* NaRhTe₂ (P3̄m1, No. 164): r2SCAN+rVV10 energy separation between the two highest valence bands 0.11 eV
* TiRh₅Zn₂ (I4/mmm, No. 139): DFT-r2SCAN enthalpy of formation -0.53 eV per atom
* CuMn₅Cl₁₂ (C2/m, No. 12): r2SCAN+U+rVV10 average Cu Bader charge 1.03 e, average Mn Bader charge 1.45 e, average Cl Bader charge -0.69 e
* Ca2Pd6Ge (R-3m): DFT-r2SCAN dNN(Pd–Ge) 2.43 Å, dNN(Ca–Pd) 2.95 Å
* CePd₂P₂ (I4/mmm, No. 139): DFT-r2SCAN net magnetization 0.17 μB per atom; vs experiment: saturation moment per atom = 0.328 μB (ThCr2Si2-type tetragonal, single crystal, 2 K, SQUID magnetization)
* Fr₃Ag₃Bi₂ (R3̄m, No. 166): r2SCAN+rVV10 ab-plane effective electron mass 0.23 m_0, me*[001] 0.18 m_0
* K₃La₂BiS₆ (C2/m, No. 12): r2SCAN shifted to the HSE06 gap+SOC static index of refraction (electronic only) 2.34, high-frequency dielectric constant ε∞ 5.49, refractive index at a wavelength of 589 nm 2.53, birefringence Δn at long wavelengths 0.170, birefringence Δn at 589 nm 0.229, constringence 8.5
* TiMn5Co6 (Immm): DFT-r2SCAN local magnetic moment on Ti -0.64 μB
* Hg₃Te₂S (Imm2, No. 44): r2SCAN+rVV10 C11 70.9 GPa, C12 29.2 GPa, C13 42.8 GPa, C22 71.4 GPa, C23 43.2 GPa, C33 55.9 GPa
* LaYNBr3 (C2/m): DFT-r2SCAN non-SOC r2SCAN band gap 2.18 eV
* Sc₂MgCBi (P4/mmm, No. 123): DFT-r2SCAN mean imaginary part of the interband dielectric function from 800 to 2500 nm 14
* BaAl2SnS6 (C2/c): r2SCAN+rVV10 B/G 2.38, longitudinal elastic wave velocity (vl) 4.94 km s⁻¹, transverse acoustic velocity 2.56 km s⁻¹, mean acoustic wave velocity 2.87 km s⁻¹, θD 298 K, κL,min 0.68 W/(m·K)
* KNiIO₆ (P312, No. 149): DFT-r2SCAN dNN(Ni–O) 1.87 Å, dNN(I–O) 1.89 Å, dNN(K–O) 2.72 Å
* YAl₂B₂₈ (P1, No. 1): r2SCAN shifted to the HSE06 gap calculated energy difference ΔE (absorption onset minus band gap) 0.13 eV, energy at which direct absorption first reaches 10 per micrometre 0.79 eV, α_direct at λ = 589 nm 8.3 per μm, ideal solar cell efficiency η (thickness L = 0.5 μm, direct absorption) 9.5 %
* Hf₃SiC₂ (P6₃/mmc, No. 194): DFT-r2SCAN Hf 5d electron count per atom (filled states) 2.9, Si 3p electron count per atom (filled states) 2.8, occupied Si 3p band centre relative to EF -3.02 eV, C 2p electron count per atom (filled states) 3.3, occupied C 2p band centre relative to EF -3.54 eV
* V₄Mo₅Cr (P4/mmm, No. 123): DFT-r2SCAN Drude plasma frequency 6.86 eV, root mean square (RMS) electron velocity on the Fermi surface 6.93 ×10⁵ m/s, interconnect figure of merit ρλ 7.82 ×10⁻¹⁶ Ω m², plasma frequency along the direction where it is lowest 6.31 eV, maximum plasma frequency 7.12 eV, figure of merit ρλ along the optimal transport axis 7.24 ×10⁻¹⁶ Ω m²
* Ni₃Pt₄Sb (I4/mmm, No. 139): DFT-r2SCAN local magnetic moment on Pt 0.19 μB
* Na3LaHo2Te6 (C2/m): r2SCAN+rVV10 Te 5p electron count per atom (filled states) 4.8, centroid of the occupied Te 5p PDOS (E_VBM = 0) -1.68 eV
* CoAs₂O₆ (P3̄1m, No. 162): r2SCAN+U mean Bader basin volume V_Bader of Co 9.5 Å3, mean Bader basin volume V_Bader of As 5.8 Å3, mean Bader basin volume V_Bader of O 11.4 Å3
* Rb₂RhCl₄F₂ (C2/m, No. 12): r2SCAN+rVV10 electron effective mass in a direction tilted 2 degrees from the a axis 4.0 m_0, electron effective mass along [010] 7.1 m_0, effective electron mass at 2° to the ab-plane normal 50 m_0
* YAgIn₆ (Cmmm, No. 65): DFT-r2SCAN mean Bader basin volume V_Bader of Y 17.7 Å3, mean Bader basin volume V_Bader of Ag 23.2 Å3, mean Bader basin volume V_Bader of In 26.0 Å3
* Ba₂₈Al₁₁ (Imm2, No. 44): DFT-r2SCAN enthalpy of formation -0.12 eV per atom
* BaCuOsO₆ (C2, No. 5): DFT-HSE06 calculated E_gap 1.38 eV
* Na2Zn2Si2O7 (Ama2): DFT-r2SCAN average electron effective mass 0.46 m_0
* Li₂AgPO₄ (I4̄2m, No. 121): DFT-r2SCAN average Li Bader charge 0.90 e, average Ag Bader charge 0.65 e, average P Bader charge 3.85 e, average O Bader charge -1.58 e
* La₅RuSe₄ (I4/m, No. 87): r2SCAN+rVV10 (remark: metallic, and in good metals electrons carry most of the heat) B/G 1.93, longitudinal elastic wave velocity (vl) 4.05 km s⁻¹, transverse acoustic velocity 2.24 km s⁻¹, mean acoustic wave velocity 2.50 km s⁻¹, θD 244 K, κL,min 0.51 W/(m·K)
* C₇H₁₅F₆N₂O₂P (P2₁, No. 4): DFT-HSE06 calculated E_gap 6.42 eV
* Y8NiAl3 (P63mc): DFT-r2SCAN cell volume per atom 26.1 Å3/atom
* PuReB2 (Pnma): DFT-r2SCAN cell volume per atom 12.7 Å3/atom
* Ni₃AlSi (C2/m, No. 12): DFT-r2SCAN C46 21.9 GPa
* CaMn₂Si₄O₁₂ (P1, No. 1): r2SCAN+U C11 144 GPa, C12 77.1 GPa, C13 67.6 GPa, C22 225 GPa, C23 86.0 GPa, C33 193 GPa
* Mg₂Zr₂GaAl (P6̄m2, No. 187): DFT-r2SCAN reflectance at 450 nm 50 %, reflectance at 550 nm 48 %, reflectance at 633 nm 50 %, reflectance at 650 nm 51 %